Si<sub>3</sub>C<sub>2</sub>Ge in C222 (6 GPa) was studied in r²SCAN, where its mean density of states in a window of roughly ±0.4 eV centred on E<sub>F</sub> equals 0.080 states/eV per atom.

Within MACE-MPA-0 (machine-learned potential), BaNaNiF<sub>6</sub> in C2 (remark: doubtful; without LO-TO splitting) is found to have a highest optical phonon frequency at Γ of 432 1/cm.

Within r2SCAN+rVV10, Re<sub>3</sub>WTe<sub>2</sub>S<sub>2</sub>Se<sub>4</sub> in Pm is found to have a mean density of states in a window of roughly ±0.4 eV centred on E<sub>F</sub> of 0.342 states/eV per atom.

Within SCAN, Na<sub>2</sub>PtS<sub>2</sub> in Immm is found to have a m<sub>h</sub>* (harmonic average over directions) of 1.124 m0.

Within r²SCAN, W<sub>5</sub>V<sub>3</sub> in Cmmm is found to have an atomic volume of 14.9 Å³/atom.

Within GGA-PBEsol, ZrTa6C7 in C2/m (+3% biaxial strain in the (001) plane) is found to have an atomic volume of 11.6 Å³/atom.

NaHSe in C2/m was studied in r2SCAN+D3(BJ), where its m<sub>e</sub>* equals 0.35 m0.

Within rev-vdW-DF2, HfPtSe<sub>2</sub>Te<sub>2</sub> in C2/m is found to have a mean density of states in a window of roughly ±0.2 eV centred on E<sub>F</sub> of 0.292 states/eV per atom.

Within GGA-PBEsol, LiCrS<sub>2</sub> in C2/m is found to have an atomic volume of 15.0 Å³/atom. In experiments on LiCrS2 (P-3m1), the volume is 15.57 Å³/atom (diffraction).

Within HSE06, HfZrCu<sub>2</sub>Ga<sub>2</sub> in P-6m2 (P-6m2 configuration, 50% heteroatomic pairs) is found to have a mean density of states in a window of roughly ±0.4 eV centred on E<sub>F</sub> of 0.481 states/eV per atom.

Within MS2, GeSi5 in P2/c (+2% biaxial strain in the (001) plane) is found to have a m<sub>h</sub>* (harmonic average over directions) of 0.238 m0, an energy difference ΔE with respect to the unstrained lattice of 8.804 meV/atom and a mean in-plane stress σ<sub>∥</sub> (positive = tensile) of 3.419 GPa.

SO<sub>3</sub> in P2<sub>1</sub>/c (+2% [001] uniaxial strain) was studied in rev-vdW-DF2, where its m<sub>e</sub>* equals 0.82 m0.